## CuTa5 [P2/m]
hybrid DFT (HSE06) results
calculated VBM–CBM gap: 0.00 eV

## AuSeO3 [P-1]
HSE06+D3(BJ) results
calculated VBM–CBM gap: 0.99 eV

## Rb2LiAlF6 [Fm-3m]
GW (G0W0@HSE06) results
calculated VBM–CBM gap: 12.26 eV

## TiZr2S5Se [Cm]
DFT (r2SCAN) results
calculated VBM–CBM gap: 0.70 eV

## VRu2Si [Fm-3m], at 2.5 GPa
hybrid DFT (HSE06) results
remark: not the ground state
calculated VBM–CBM gap: 0.00 eV

## Mo6Ta [R-3m], +1% (0001) biaxial strain
hybrid DFT (HSE06) results
calculated VBM–CBM gap: 0.00 eV

## Ba2ZrSnO6 [Fm-3m]
hybrid DFT (HSE06) results
calculated VBM–CBM gap: 5.94 eV
measured: BaZr0.5Sn0.5O3 (alloy, Pm-3m): band gap 4.2 eV (UV-vis diffuse reflectance at room temperature)

## mercury(II) fluoride (HgF2) [Fm-3m]
DFT (LDA) results
calculated VBM–CBM gap: 0.68 eV

## In3GaP4 [Amm2]
hybrid DFT (HSE06) results
calculated VBM–CBM gap: 1.60 eV
measured: In0.75Ga0.25P (P63mc): band gap 1.6 eV (nanostructure, 10 K, photoluminescence assigned to band-to-band emission)

## BeCdSe2 [Cm], -2.25% biaxial strain in the (010) plane, other dimensions held
hybrid DFT (HSE06) results
calculated VBM–CBM gap: 2.74 eV

## RuMnYGe2 [F222]
DFT (r2SCAN) results
calculated VBM–CBM gap: 0.00 eV

## LuSrBaAsO6 [F-43m]
BLYP results
calculated VBM–CBM gap: 2.60 eV

## AgB [P-3m1], using the PtB cell parameters
hybrid DFT (HSE06) results
calculated VBM–CBM gap: 0.00 eV

## AuCa2 [Cmce], under uniaxial strain of +1% in the [100] direction
HISS results
calculated VBM–CBM gap: 0.00 eV

## BiRb4AsSb4 [Fmm2]
TPSSh results
calculated VBM–CBM gap: 0.63 eV

## WZrS2Te2 [P3m1]
r2SCAN+rVV10+SOC results
calculated VBM–CBM gap: 0.00 eV

## InGa3P3As [R3m]
GW (G0W0@HSE06) results
calculated VBM–CBM gap: 1.44 eV

## In3CuSb2Te2 [P-4m2], under uniaxial strain of -3% in the [100] direction
DFT (r2SCAN) results
calculated VBM–CBM gap: 0.00 eV

## Ga7As6Sb [R3m], using the In7As6Sb cell parameters
hybrid DFT (HSE06) results
calculated VBM–CBM gap: 0.00 eV

## magnesium gallium selenide (MgGa2Se4) [P-42m]
r2SCAN50 results
calculated VBM–CBM gap: 4.80 eV
measured: MgGa2Se4 (defect chalcopyrite-like, tetragonal, I-4): band gap 2.96 eV (powder, 300 K, UV-Vis-NIR diffuse reflectance)

## CsClF6 [R-3m], under uniaxial strain of +2% in the [11-20] direction
hybrid DFT (HSE06) results
calculated VBM–CBM gap: 4.64 eV

## Cr4MnCaSe8 [F-43m], +1% strain along the [111] axis, no transverse cell relaxation
DFT (LDA) results
calculated VBM–CBM gap: 0.47 eV

## Sr2P2O7 [C2/m]
hybrid DFT (HSE06) results
calculated VBM–CBM gap: 6.74 eV

## Ni3Cu3Pt2 [Fmmm]
hybrid DFT (HSE06) results
calculated VBM–CBM gap: 0.00 eV